## orthorhombic SnBr₂ (Pnma)
HSE06@PBE results
computed band gap: 3.06 eV
expt.: band gap = 3.4 eV (powder, 300 K, diffuse reflectance)

## orthorhombic GeZrO₄ (Cmmm), +1% axial strain in the [010] direction
SCAN results
computed band gap: 1.91 eV

## ZrGeSiO6 (P2)
HSE06@PBE results
computed band gap: 6.39 eV

## cubic perovskite SrHfO₃
r²SCAN results
computed band gap: 4.34 eV
expt.: band gap = 6.1 eV (cubic perovskite)

## MoReS₂Se₂, 2D form, in-plane uniaxial ε = +3%, ⊥ shortest lattice translation
WC results
computed band gap: 0.00 eV

## tetragonal CaAl₂ZrO₆ (P4/mmm)
LDA results
computed band gap: 1.79 eV

## trigonal Ru₂NiGe₂Si (P3m1)
GGA-PBE results
computed band gap: 0.00 eV

## tetragonal InBN₂ (P4̄m2), +1% axial strain in the [110] direction
HSE06@PBE results
computed band gap: 1.76 eV

## monoclinic Sc₂S₃ (C2/m), -1% axial strain in the [010] direction
GGA-PBE results
computed band gap: 0.95 eV
expt.: unstrained Sc2S3 (Fddd): band gap = 2.8 eV

## monoclinic Al₃GaO₆ (Cm), (010) biaxial strain, ε_∥ = -4.5%, ε_⊥ = 0
HSE06@PBE results
computed band gap: 6.56 eV
expt.: Al3GaO6 (alloy, R-3c): band gap = 7.88 eV (film, XPS energy-loss onset)

## Mg2GeSiN4 (I-4), at 10 GPa
PBE0@PBE results
computed band gap: 5.50 eV

## 4H-SrMnO₃ (P6₃/mmc)
r²SCAN results
remark: not the ground state
computed band gap: 1.41 eV
expt.: SrMnO3 (4H hexagonal perovskite, P63/mmc): band gap = 2.5 eV (film, UV-Vis transmission)

## InGaP2 (P-4m2), on the lattice of InGaAs2
PBE0 results
computed band gap: 1.28 eV
expt.: unstrained InGaP2 (phase not stated): band gap = 1.8 eV

## rhombohedral Cs₂TeBr₃I₃ (R3m)
LAK results
computed band gap: 1.76 eV

## orthorhombic Ag₄AlVO₆ (F222)
LDA results
computed band gap: 0.18 eV

## beta-Si₃N₄, -0.5% axial strain in the [0001] direction
GGA-PBE results
computed band gap: 4.39 eV
expt.: unstrained Si3N4 (amorphous): band gap = 5.0 eV (approximate value)